DFT results

1. chalcopyrite AgInSe2 [I-42d]: HSE06 hybrid DFT calculated band gap 0.96 eV; vs expt.: band gap = 1.24 eV (chalcopyrite, direct)
2. Li2InAlS4 [I-4], start: r²SCAN: GW (G₀W₀@r2SCAN) calculated band gap 4.80 eV
3. NaZn13-type BaCu13: r2SCAN+rVV10 calculated band gap 0.00 eV; vs expt.: band gap = 0 eV (a metal, no gap)
4. SrF [Fm-3m]: DFT (PBE) calculated band gap 0.00 eV
5. As2SeS2 [C2]: HSE06 hybrid DFT calculated band gap 1.60 eV; vs expt.: As2SeS2 (amorphous): optical gap = 1.79 eV (298 K, photon energy where absorption coefficient is about 8 cm-1, optical transmission)
6. LiAc3SnS7 [P63]: r2SCANh calculated band gap 3.27 eV
7. KTl3CuCl5 [Amm2]: HSE06 hybrid DFT calculated band gap 2.67 eV
8. AcO(N3) [P4/nmm]: r2SCANh calculated band gap 5.41 eV
9. double perovskite Sr2MgMoO6 [I4/m]: r2SCANh calculated band gap 3.40 eV; vs expt.: band gap = 2.7 eV (powder, diffuse reflectance)
10. LaCO [C2/m]: HSE06 hybrid DFT calculated band gap 4.42 eV
11. anticotunnite Li2S: r2SCANh calculated band gap 5.12 eV
12. BeAl2SiN4 [Pc]: HSE06 hybrid DFT calculated band gap 6.42 eV